First-principles data

crystal	space group	system	functional	remark	result	expt.
Hg₃Ga₂Te₅I₂	No. 38	-	r2SCAN+rVV10	-	density 6.55 g/cm³; energy above the convex hull of competing phases 25 meV/atom; cohesive energy E_c 2.29 eV/atom	-
InGaBr4	Pnna	-	r2SCAN+rVV10	-	energy above the convex hull of competing phases -8 meV/atom	-
rhombohedral CaC₆	-	-	anisotropic Eliashberg theory in r2SCAN	-	r2SCAN superconducting critical temperature from the anisotropic Eliashberg equations 14.6 K	superconducting temperature 11.5 K (first stage)
CuTe₂Cl	No. 14	-	r2SCAN+rVV10	-	exfoliation energy per unit area 21.2 meV/Å^2	-
CsGe₂Br₅	No. 8	-	HSE06+D3	-	heat of formation -0.96 eV/atom	-
LiMgPdZn	F-43m	-	PBEsol	-	magnetic moment per atom 0.00 μ_B/atom	-
ScCu2Si2	I4/mmm	-	r²SCAN	-	r2SCAN electron-phonon resistivity at 300 K in the lowest-resistivity direction 9.53 μΩ cm; resistivity anisotropy ρ_max/ρ_min (r2SCAN) 1.13; phonon-limited resistivity at 77 K from the Ziman formula (r2SCAN) 1.13 μΩ cm; temperature coefficient of the phonon-limited resistivity at 300 K in r2SCAN 0.39 % per K; Drude scattering time τ at 300 K 24.0 fs; Drude plasma frequency calculated with r2SCAN 4.53 eV	-
YNi2Ir3	P6/mmm	-	r²SCAN	-	ω_max(Γ) without LO-TO splitting 295 cm⁻¹; frequency of the lowest-lying optical mode 52 cm⁻¹; in-phase vibration frequency of Y and its periodic replicas 112 cm⁻¹	-
CaPbHgF₆	No. 156	-	r²SCAN	without LO-TO splitting	top zone-centre optical mode 377 cm⁻¹	-
PbBiTeI₃	No. 156	carriers: electrons	a thermal average over PBEsol's bands (fitted to HSE06's, with spin-orbit coupling)	-	electron conductivity mass m*_c from the HSE06 band structure 0.413 mₑ	-
AgCu2PSe3S	Pmn21	-	r²SCAN	-	density 5.33 g/cm³; energy above the convex hull of competing phases 6 meV/atom; cohesive energy E_c 3.30 eV/atom	-
clinocervantite (antimony dioxide)	-	-	HSE06+D3	-	magnetic moment per atom 0.00 μ_B/atom	-
BaCdSbH	No. 156	-	G₀W₀@r2SCAN (with r2SCAN's spin-orbit coupling added)	-	calculated lowest direct G₀W₀ quasiparticle gap including SOC 1.62 eV; lowest direct bandgap relative to the fundamental bandgap (one-shot GW with spin-orbit interaction) 0.05 eV	-
RbIF₂	No. 166	-	r2SCAN+rVV10	-	atomic volume 23.4 Å3/atom	-
KBaP	No. 216	-	r2SCAN+rVV10	-	largest principal effective mass of holes 1.71 mₑ; separation ΔE between the top valence band and the next lower band at the hole band edge 0.00 eV; minimum energy separation to the next conduction band for states near the CBM 1.25 eV; smallest energy separation to the next band among states near the valence band maximum 0.00 eV; N_v*K* (holes) 12.5	-
Sr₂NbSbO₆	No. 146	-	r²SCAN	-	atomic volume 16.0 Å3/atom	-
HfReTc	No. 74	-	r²SCAN	-	density 15.14 g/cm³; cohesive energy E_c 7.10 eV/atom; density of states at the Fermi energy 1.009 per eV per atom	-
Na₂SiTe₄	No. 2	-	r²SCAN	-	magnetic moment per atom 0.00 μ_B/atom	-
alpha-stannous sulfide	No. 62	-	r2SCAN+rVV10	-	frequency of the lowest-lying optical mode 42 cm⁻¹; wavenumber of the highest vibrational mode at the Brillouin zone center with TO–LO splitting 292 cm⁻¹	-
ZrReSi	No. 189	-	PBE, from the Fermi surface	-	mean plasma energy ħω_p 2.15 eV	-
RuOsSi2	Fm-3m	wavelength: 633, thickness: 10	PBEsol	-	CIELAB b* -5; chroma in the L*a*b* color space 5; flat-surface solar absorptance 47 %; luminous transmittance in daylight (10 nm film) 33 %; hyperbolic bandwidth 0.00 eV; reflectance contrast between polarisations at 633 nm 0 points	-
SiICl	No. 12	-	r²SCAN	-	magnetic moment per atom 0.00 μ_B/atom	-
RbGaSe₂	No. 12	-	r²SCAN	-	atomic volume 33.7 Å3/atom	-
lanthanum lutetium oxide	No. 161	temperature: 300	Boltzmann equation in PET-OMat, on a structure that the potential relaxed and DFT didn't	-	average κ_L at 300 K (MLIP, BTE) 5.90 W m⁻¹ K⁻¹; maximum directional lattice thermal conductivity κ_lat at T = 300 K (BTE with MLIP force constants) 6.19 W m⁻¹ K⁻¹; lowest principal lattice thermal conductivity (LTC) at 300 K from a phonon BTE calculation with a machine learning potential (MLP) 5.33 W m⁻¹ K⁻¹; MLIP-based Boltzmann-transport lattice thermal conductivity anisotropy (highest/lowest direction) at 300 K 1.16; Tr(κ_L)/3 of the isotope-pure crystal at 300 K from the phonon Boltzmann equation with an ML interatomic potential 5.91 W m⁻¹ K⁻¹; mean relative phonon linewidth at 300 K (BTE, machine-learning potential) 3.1 %	-
lithium hydroselenide	No. 160	-	PBE	-	heat of formation -0.59 eV/atom	-
CsNbMoO₆	No. 9	-	r2SCAN, static, by perturbation theory	-	static Kurtz–Perry coefficient d_KP 8.69 pm/V; directional maximum of static d_SHG for like polarizations 12.69 pm/V	-
Th₂PON	No. 38	-	HSE06	-	calculated energy gap 1.55 eV	-
Li2BaMg2Si2	R-3m	temperature: 300	r²SCAN	-	thermopower of the undoped material at 300 K agreed on by both scattering models -12 μV K⁻¹	-
LaBeSiH	No. 129	-	r²SCAN	-	majority-minus-minority spin polarisation of the current 0.0 %	-
Ba₂HgGe₂	No. 65	-	r²SCAN	-	hyperbolic bandwidth 0.39 eV; chroma in the L*a*b* color space 3; lightness L* 71; red–green coordinate a* -2; CIELAB b* 3; minimum ħω_p over polarizations 2.06 eV	-
1T-niobium(IV) selenide	No. 164	-	r2SCAN+rVV10, from the optical spectrum	-	plasma frequency ω_p of the free electrons 4.15 eV	NbSe2 (P63/mmc): plasma energy 2.71 eV (in the basal plane, conductivity sum rule to 8)
RbGaF₄	No. 63	-	HSE06	-	calculated energy gap 7.93 eV	-